Calculated properties

When TmBi2O4Br (P4/mmm, tetragonal) (-1.5% biaxial strain in the (001) plane) is calculated with PBEsol, the mean atomic volume is 16.5 A^3/atom. When unstrained TmBi2O4Br (P4/mmm) is measured, the volume is 16.95 Å³/atom (diffraction).
When VPd3 (Fmmm, orthorhombic) is calculated with r2SCAN, the mean atomic volume is 14.5 A^3/atom. Experimentally, VPd3 (I4/mmm) has a volume of 14.34 Å³/atom (diffraction).
When LiAgNb2O6 (R3, rhombohedral) is calculated with LDA, the mean atomic volume is 11.2 A^3/atom.
We ran HSE06 on MoSi2-type Ti2Pd (I4/mmm, tetragonal) and found that its mean atomic volume is 15.8 A^3/atom. Experimentally, it has a volume of 16.00 Å³/atom (diffraction).
We ran PBEsol on NbIrIn (P-62m, hexagonal) and found that its mean atomic volume is 16.9 A^3/atom.
When Mg2AlTaO6 (Fm-3m, cubic) is calculated with SevenNet-0 (machine-learned potential), the mean atomic volume is 11.1 A^3/atom.
We ran r²SCAN+SOC on Sr2Ru2NiIrAs4 (C222) (-1.2% biaxial strain in the (010) plane) and found that its mean atomic volume is 19.5 A^3/atom.
When Sc2ZrInO (P4/mmm, tetragonal) is calculated with LDA, the mean atomic volume is 16.7 A^3/atom.